crystal & space group & system & theory & remark & result & measured \\
\hline
silver tin antimonide Ag$_{12}$Sn$_3$Sb & Pmm2, No. 25 & - & r2SCAN & - & density of states within about 0.4 eV of the Fermi energy 0.238 states/eV per atom & - \\
α-cristobalite-like CO$_2$ & P4$_1$2$_1$2, No. 92 & under an applied pressure of 4 GPa & HSE06 & - & calculated energy gap 8.92 eV & - \\
Cd7SeSTe5 & Cm, No. 8 & - & Stillinger-Weber (force field) & - & lowest zone-centre optic mode frequency (negative when imaginary) 50.74 cm^-1 & - \\
Mg$_3$SSe$_2$ & Imm2, No. 44 & - & SCAN & - & electron effective mass 0.23 m_e & - \\
rubidium potassium tin oxide RbKSn$_2$O$_3$ & R$\bar{3}$m, No. 166 & under biaxial strain of -0.5% in the (0001) plane & GLLB-SC & - & calculated smallest valence-to-conduction band gap at the same k-point 2.212 eV & - \\
WC-type VN & P$\bar{6}$m2, No. 187 & uniaxial strain ε = +2% along [1$\bar{1}$00] & GFN1-xTB (tight binding) & - & volume per atom 7.9 Å³/atom & unstrained VN (Fm-3m): volume 8.79 Å³/atom (diffraction) \\
hafnium vanadium sulfide Hf$_3$VS$_8$ & - & sheet & PBE & - & density of states within about 0.2 eV of the Fermi energy 0.346 states/eV per atom; spin polarization P close to the Fermi level 98.16 %; highest spin moment of any atom 0.990 μ_B & - \\
2H-WSe$_2$ & - & under biaxial strain of -1% in the (0001) plane & LDA & without LO-TO splitting & top zone-centre optical mode 313 cm^-1 & unstrained WSe2 (P63/mmc): highest zone-centre phonon 310 cm⁻¹ (resonant Raman scattering) \\
ScGe$_2$SbS$_5$ & - & sheet, both in-plane lattice constants changed by +2% & PET-MAD-S 1.6 (machine-learned potential) & - & energy difference ΔE with respect to the unstrained lattice 5.495 meV per atom; average in-plane stress σ$_{2D}$ (+ tensile, − compressive) 3.043 N/m & - \\
Sr$_5$Sb$_3$O$_{12}$ & P$\bar{1}$, No. 2 & uniaxial strain ε = -0.8% along [010] & PBE & - & volume per atom 14.8 Å³/atom & - \\
Ga3As2Sb & P3m1 & -1% biaxial strain in the (0001) plane & PET-MAD-S 1.6 (machine-learned potential) & - & energy difference ΔE with respect to the unstrained lattice 2.047 meV per atom; ⟨σ$_∥$⟩ (tension positive) -1.354 GPa & - \\
cubic ZrO$_2$ & - & - & PBEsol & - & volume per atom 10.8 Å³/atom & volume 11.34 Å³/atom (diffraction) \\
gamma TiAl & - & - & PBE & - & volume per atom 16.2 Å³/atom & - \\
BaSnO2 & R3m & - & r2SCAN & - & calculated energy gap 2.00 eV & - \\
gallium scandium oxide Ga$_3$ScO$_6$ & R$\bar{3}$, No. 148 & R$\bar{3}$ configuration, 29% heteroatomic pairs & r2SCAN+D3(BJ) & - & enthalpy of formation -2.53 eV per atom & - \\
ordered Sn$_{0.75}$Ge$_{0.25}$O$_2$ & Pmmm, No. 47 & under biaxial strain of -1.5% in the (001) plane & PBEsol & - & distance from germanium to the furthest atom in its first coordination sphere 1.972 Å; strain perpendicular to the (001) plane 0.504 % & - \\
aluminum gallium magnesium oxide AlGaMgO$_4$ & R3m, No. 160 & - & PBEsol & - & static k value 12.8 & - \\
fluorite-type PtAl2 & Fm-3m & - & SCAN & - & density of states within about 0.2 eV of the Fermi energy 0.372 states/eV per atom; Fermi-surface average of v$_F$ 10.36 10⁵ m/s & - \\
intermetallic KAg$_4$In$_6$ & P$\bar{6}$m2, No. 187 & - & PBEsol & - & volume per atom 23.2 Å³/atom & - \\
intermetallic PtCuAl & P3m1, No. 156 & - & PBEsol & - & Debye temperature Θ$_D$ from the average sound velocity 318.3 K & - \\
ordered GaP$_{0.25}$As$_{0.75}$ & Pmm2, No. 25 & - & PET-MAD-S 1.6 (machine-learned potential) & - & bulk modulus K 66 GPa & - \\
intermetallic Fe$_3$Zn & Fm$\bar{3}$m, No. 225 & under an applied pressure of 5 GPa & WC & - & density of states within about 0.2 eV of the Fermi energy 1.062 states/eV per atom; Fermi-surface average of v$_F$ 1.974 10⁵ m/s; spin polarization P close to the Fermi level -55.90 %; highest spin moment of any atom 2.266 μ_B & - \\
ordered Hf$_{0.5}$Zr$_{0.25}$Ti$_{0.25}$O$_2$ & I$\bar{4}$2m, No. 121 & uniaxial strain ε = -1% along [110] & PET-OMAD-S (machine-learned potential) & - & energy difference ΔE with respect to the unstrained lattice -0.083 meV per atom; tension-positive uniaxial stress 0.234 GPa & - \\
KSrZrNbO$_6$ & F$\bar{4}$3m, No. 216 & - & PBEsol & - & enthalpy of formation -3.01 eV per atom & - \\
ordered Ga$_{0.2}$Al$_{0.8}$P & I$\bar{4}$m2, No. 119 & under biaxial strain of +1% in the (001) plane & AM05 & - & energy difference ΔE with respect to the unstrained lattice 1.634 meV per atom; ⟨σ$_∥$⟩ (tension positive) 1.252 GPa & - \\
CdI2-type MgI$_2$ & - & under biaxial strain of +1.2% in the (0001) plane & HSE06@PBE & - & calculated energy gap 4.34 eV & - \\
aluminum indium arsenide AlIn$_5$As$_6$ & Cm, No. 8 & uniaxial strain ε = +1% along [010] & PBE+D3(BJ) & - & volume per atom 27.8 Å³/atom & - \\
gallium copper indium oxide GaCuInO$_4$ & R3m, No. 160 & under an applied pressure of 7.5 GPa & LDA & - & density of states within about 0.2 eV of the Fermi energy 0.227 states/eV per atom; spin polarization P close to the Fermi level -96.06 %; highest spin moment of any atom 0.598 μ_B & - \\
V2Cl3Br3 & - & sheet, on the lattice of Ti2Cl3Br3 & PET-OMat-S (machine-learned potential) & - & lowest zone-centre optic mode frequency (negative when imaginary) 67.47 cm^-1 & - \\
fluorite-type CoSi$_2$ & Fm$\bar{3}$m, No. 225 & uniaxial strain ε = -3% along [111] & PBEsol & without LO-TO splitting & top zone-centre optical mode 368 cm^-1 & - \\
3C-SiC & - & - & HSE06 & - & calculated smallest valence-to-conduction band gap at the same k-point 5.760 eV & smallest direct gap 6.0 eV (3C, 298 K) \\
ScSb3Te6 & - & sheet & HSE06 & - & calculated smallest valence-to-conduction band gap at the same k-point 1.502 eV & - \\